orthorhombic TaMoB3 (tantalum molybdenum boride) [Cmcm, orthorhombic] / r²SCAN / volume per atom 9.6 Å³ per atom
rhombohedral Co-Ni-Cu compound CoNi6Cu [R-3m, rhombohedral] / r²SCAN / volume per atom 10.7 Å³ per atom
cubic Hf-Ta-V compound HfTaV4 [F-43m, cubic] / r²SCAN / volume per atom 15.5 Å³ per atom
orthorhombic calcium titanium oxide [Pnma, orthorhombic] / r2SCAN+rVV10 / volume per atom 11.1 Å³ per atom [experiment: volume 11.18 Å³/atom (diffraction)]
Ba3Nb2O7 [I4/mmm] / r²SCAN / volume per atom 15.1 Å³ per atom
orthorhombic Mg-Ag-Al compound Mg2Ag5Al [Pbam, orthorhombic] / r²SCAN / volume per atom 17.2 Å³ per atom
trigonal LiTi2Cl6 (lithium titanium chloride) [P-31m, trigonal] / r2SCAN+rVV10 / volume per atom 21.3 Å³ per atom
monoclinic Ca5UN5 (calcium uranium nitride) [C2/m, monoclinic] / r2SCAN+rVV10 / volume per atom 16.1 Å³ per atom
tetragonal Sr-Au-Cd compound SrAu5Cd [I-4m2, tetragonal] / r²SCAN / volume per atom 20.6 Å³ per atom
3R-silver indium oxide / r²SCAN / volume per atom 14.8 Å³ per atom [experiment: volume 14.63 Å³/atom (diffraction)]
monoclinic Mg-Mn-Bi compound MgMnBi [P21/m, monoclinic] / r²SCAN / volume per atom 22.6 Å³ per atom
dimorphite (tetraarsenic trisulfide) / r2SCAN+rVV10 / volume per atom 26.1 Å³ per atom [experiment: volume 26.28 Å³/atom (diffraction)]
Sc3SbS [C2/c] / r2SCAN+rVV10 / volume per atom 21.6 Å³ per atom
monoclinic LiSr2Fe2N3 (lithium strontium iron nitride) [C2/c, monoclinic] / r²SCAN / volume per atom 15.3 Å³ per atom
Co4Si [P-1] / r²SCAN / volume per atom 10.6 Å³ per atom
orthorhombic Ga4Se3 (gallium selenide) [Pnnm, orthorhombic] / r2SCAN+rVV10 / volume per atom 22.6 Å³ per atom